At the r²SCAN level, InGa3P2Sb2 (space group R3m) (+4.5% shear strain between [11-20] and [1-100]) shows a lowest ω_opt(Γ) (< 0 if imaginary) of 31.68 cm^-1.

According to DSH, B4PAsSb2 (space group R3m) (-1% uniaxial strain along [11-20]) has a theoretical minimum direct band gap of 1.994 eV.

According to HISS, Al3Cd3Sb2AsSe3 (space group Cm) has a theoretical band gap of 1.87 eV.

According to PET-OMat-S (machine-learned potential), Ti2HfZr3Ge2Si (space group Amm2) has a volume per atom of 18.6 Å3/atom.

According to PET-OMat-S+D3(BJ) (machine-learned potential), MgLu2O4 (space group Fd-3m) has a lowest ω_opt(Γ) (< 0 if imaginary) of 54.18 cm^-1, a mean phonon thermal conductivity κ_ph at a temperature of 300 K of 14.94 W m⁻¹ K⁻¹ and a Tr(κ_L)/3 at room temperature with zero isotopic mass variance of 14.97 W m⁻¹ K⁻¹.

At the rev-vdW-DF2 level, zinc silicon nitride (space group R3m) (under biaxial strain of -1.5% in the (10-10) plane) shows a theoretical minimum direct band gap of 0.658 eV.

At the GGA-PBEsol level, ZrLiRb2OF5 (space group I4mm) shows a static dielectric constant of 9.4.

According to SCAN, IrVZr (space group Imma) (remark: doubtful: it includes the strain energy of another functional's geometry) has a formation enthalpy of -0.88 eV atom⁻¹.

According to GGA-PBEsol, ordered Cd0.25Zn0.75S (space group Amm2) (under biaxial strain of +0.8% in the (001) plane) (remark: without LO-TO splitting) has a highest optical phonon frequency at Γ of 328 cm^-1.

At the rVV10 level, PdTi2Te3Se3 (space group R3) (using the PdPt2Te3Se3 cell parameters) (remark: without LO-TO splitting) shows a highest optical phonon frequency at Γ of 226 cm^-1.

According to vdW-DF3-opt1, Ge7C (space group Cm) has a volume per atom of 19.8 Å3/atom.

According to GFN1-xTB (tight binding), MnP-type nickel monosilicide (space group Pnma) (under biaxial strain of +2% in the (100) plane) (remark: doubtful: it relaxed to a cell whose proportions differ from the given one's by over 8%) has a volume per atom of 14.1 Å3/atom. In the lab, unstrained NiSi (Pnma) shows a volume of 12.09 Å³/atom (diffraction).